Calculated properties

tetragonal BTO (P4mm), at a (001) biaxial strain of -1%
functional: PBEsol
calculated largest gap near E_F: 1.794 eV
calculated highest occupied to lowest unoccupied eigenvalue gap: 1.794 eV
experiment: unstrained BaTiO3 (P4mm): band gap 3.1 eV (powder, diffuse reflectance)

orthorhombic ordered Ge0.25Sn0.75O2 (Immm), substitutional nitrogen on the oxygen site (site 3 of 3), substituted fraction x = 1/16
functional: HSE06@PBE
calculated largest gap near E_F: 2.624 eV
calculated highest occupied to lowest unoccupied eigenvalue gap: 2.624 eV
total spin magnetic moment of the cell: 1 μ_B
maximum spin magnetic moment on a single atom: 0.301 μ_B

tetragonal zinc silicate (I-42d), neutral silicon self-interstitial, 28-site supercell
functional: PBE
calculated largest gap near E_F: 1.367 eV
calculated highest occupied to lowest unoccupied eigenvalue gap: 1.367 eV
experiment: undoped Zn2SiO4 (willemite, R-3): band gap 5.4 eV

trigonal ordered In0.25Al0.75N (P3m1)
functional: HSE06
calculated largest gap near E_F: 2.618 eV
calculated highest occupied to lowest unoccupied eigenvalue gap: 2.618 eV